HSE06+BSE predicts that Ga4AlBN6 [R3] (+2% uniaxial strain along [0001]) has a BSE refractive index at 589 nm of 2.326.
SCAN predicts that zincblende CuBr has a V/N of 22.3 Å^3/atom. Measurements on CuBr (F-43m) find a volume of 23.09 Å³/atom (diffraction).
r²SCAN gives tetragonal ordered Sc0.2Ga0.8N [I-4m2] a m_e* of 0.22 mₑ.
mBJ predicts that BaRhPO6 [P312] has a m_e* of 2.35 mₑ.
PBEsol predicts that monoclinic In2AlBi3 [Cm] (remark: without LO-TO splitting) has a maximum zone-center phonon frequency (no LO-TO splitting) of 184 cm-1.
r²SCAN gives tetragonal CaTaIr [P4/nmm] a density of 9.756 g cm⁻³, an average nearest-neighbor distance of 2.783 angstrom, a lattice parameter a of 4.477 angstrom, a unit-cell parameter c of 7.018 angstrom and a ⟨d⟩ from the Ta site to its 4 NNs of 2.559 angstrom.
r²SCAN+D3(BJ) predicts that monoclinic TeSe2 [C2] (-2.25% biaxial strain parallel to (010)) has a V/N of 28.4 Å^3/atom.
r²SCAN gives rhombohedral CdLuAsS [R3m] (cell parameters taken from CdInAsS) a lowest zone-center optical phonon frequency (negative if imaginary) of 23.93 cm-1.
HISS gives tetragonal ordered AlP0.25As0.5Sb0.25 [P-42m] a calculated bandgap energy of 1.55 eV.
PET-OMat-S+D3(BJ) (machine-learned potential) gives rhombohedral BaTiO3 [R3m] (-1.6% axial strain in the [1-100] direction) a strain energy of 1.879 meV atom⁻¹ and a σ_uniaxial (tensile > 0) of -3.144 GPa.
r²SCAN predicts that orthorhombic Zn3TeS2 [I212121] (+2% biaxial strain parallel to (001)) has a strain energy of 5.850 meV atom⁻¹ and an avg. in-plane stress (+ = tension) of 2.255 GPa.
PET-OMat-S (machine-learned potential) gives orthorhombic WMoIrRu [Pmmm] (remark: without LO-TO splitting) a maximum zone-center phonon frequency (no LO-TO splitting) of 192 cm-1.
HSE06 gives rhombohedral BaCaBiTaO6 [R3] a calculated bandgap energy of 4.04 eV.
HISS+SOC gives rhombohedral Bi4S3 [R-3m] (cell parameters taken from Bi4Se3) a calculated bandgap energy of 0.00 eV.
AM05 predicts that orthorhombic YMgAl [Imma] has a V/N of 22.4 Å^3/atom.
OFR2 predicts that β-ZrSi (remark: doubtful) has a mean Fermi speed of 4.819 10⁵ m/s.
r²SCAN+D3(BJ) predicts that BiSbOS2 [P4/nmm] (-1.5% biaxial strain in the (001) plane) has a lattice parameter a of 3.832 angstrom, a unit-cell parameter c of 13.85 angstrom, a density of 6.708 g cm⁻³, an average nearest-neighbor distance of 2.428 angstrom, a shortest center-to-vertex distance in the O coordination polyhedron of 2.310 angstrom and a longest O–X distance (X = first-shell neighbor) of 2.310 angstrom.
r²SCAN gives tetragonal Pb2CuAuO4 [P4/mmm] a formation energy from the elements of -0.74 eV/atom.
HSE06 gives rhombohedral CsF3 [R-3m] a formation energy from the elements of -1.37 eV/atom.
HSE06 predicts that trigonal Ni2AgCuIn2 [P3m1] (-3% biaxial strain parallel to (11-20)) has a DOS within ~0.2 eV of E_F of 0.327 states/eV per atom and an avg. in-plane stress (+ = tension) of -6.505 GPa.
r²SCAN predicts that WSbO4 [Pnc2] has a DOS within ~0.4 eV of E_F of 0.290 states/eV per atom and a maximum zone-centre phonon frequency ω_max of the modelled cell of 981.7 cm-1.
r²SCAN gives tetragonal Ni5GeSn [P4/mmm] a density of 8.865 g cm⁻³, an average nearest-neighbor distance of 2.470 angstrom, a lattice parameter a of 3.591 angstrom, a unit-cell parameter c of 7.043 angstrom and a ⟨d⟩ from the Sn site to its 8 NNs of 2.579 angstrom.
AM05 gives cubic ordered Cd0.75Hg0.25S [P-43m] a calculated bandgap energy of 0.82 eV.
HSE06+BSE predicts that monoclinic NaHS [P21/m] has a lowest direct exciton binding energy of 0.650 eV, an excitation energy of the lowest-lying bright excitonic state of 3.717 eV and a BSE refractive index at 589 nm of 2.072.